Simulation summary

1. Br6 Ir1 Ti1 in C2/c: vdW-DF-cx largest atomic spin magnetic moment 0.900 μ_B
2. I1 Mn1 Sb1 Se2 in C2/m: r2SCAN largest atomic spin magnetic moment 4.450 μ_B
3. Rb4MoSe2S2 in Cmm2: HSE06@PBE largest atomic spin magnetic moment 1.375 μ_B
4. ilmenite-type CaSnO3, neutral Ca vacancy, cell size N_atoms = 30: PBEsol largest atomic spin magnetic moment 0.300 μ_B
5. Ge2 Hf1 O8 Zr1 in I-4, N at the O position (site 1 of 2), on 1 of 16 sublattice sites: PBEsol (remark: doubtful) largest atomic spin magnetic moment 0.270 μ_B
6. Cl2 Co1 in C2/m: rVV10 largest atomic spin magnetic moment 2.475 μ_B; vs measured: Cl2 Co1 (rhombohedral, R-3m): ordered moment = 3.1 μB (for Co, neutron diffraction)
7. Ni4SiGeO8 in F-43m: PW91 largest atomic spin magnetic moment 1.599 μ_B
8. ordered Ge0.9Si0.1 in Cm, neutral Ge vacancy (site 5 of 9), cell size N_atoms = 30: LDA largest atomic spin magnetic moment 0.000 μ_B
9. Co1 Mg2 O4 Zn1 in Pmm2: PBE largest atomic spin magnetic moment 2.529 μ_B
10. CrVO4-III, (110) surface plane, 4.6 Å thin film: PBEsol largest atomic spin magnetic moment 2.207 μ_B
11. Ba3 O9 Ti2 Zr1 in Cmm2, neutral Ba vacancy (site 2 of 2), cell size N_atoms = 30: r2SCAN largest atomic spin magnetic moment 0.209 μ_B
12. Mg1 Ni1 O6 Ti2 in R3: PBEsol largest atomic spin magnetic moment 1.488 μ_B
13. Mn1 O1, film with its surfaces parallel to the (001) planes, roughly 11 Å in thickness, outermost Mn sites occupied by Ni: PBE (remark: doubtful) largest atomic spin magnetic moment 4.153 μ_B
14. Fe in Fm-3m, (001) surface, 6.8 Å film: PBE (remark: doubtful) largest atomic spin magnetic moment 2.649 μ_B
15. MnBiSbTe4 in R3m: PBE largest atomic spin magnetic moment 4.255 μ_B
16. CoGa, (110) film, about 12 Å thick, with Hf for the outermost Ga: PBE (remark: doubtful) largest atomic spin magnetic moment 0.149 μ_B
17. Co2FeSi in Fm-3m: PBE largest atomic spin magnetic moment 2.782 μ_B; vs measured: ordered moment = 2.6 μB (L2_1 full Heusler, for Fe, 300 K, XMCD at L2)
18. Bi2 Cl1 O4 Y1 in P4/mmm, Cd at the Bi position, 25% Cd doping: TASK largest atomic spin magnetic moment 0.134 μ_B
19. Bi1 Sb1 Te3, Si at the Sb position in a sheet, 14.3% Si-doped, at an in-plane biaxial strain of +0.8%: PBEsol largest atomic spin magnetic moment 0.126 μ_B
20. gamma-HMnO2 in P2_1/c: r2SCAN largest atomic spin magnetic moment 3.207 μ_B
21. Cl1 Cr1 O1 in Pmmn: r²SCAN+rVV10 largest atomic spin magnetic moment 2.910 μ_B
22. Zn2Ni2TiSiO8 in Imm2: PBE largest atomic spin magnetic moment 1.551 μ_B
23. K1 Na1 Se1 in F-43m, As at the Se position, on 1 of 8 sublattice sites: r2SCAN (remark: doubtful) largest atomic spin magnetic moment 0.560 μ_B
24. FeSb3 in Im-3, Ni substituting for Fe, 1 in 8: r2SCAN largest atomic spin magnetic moment 1.202 μ_B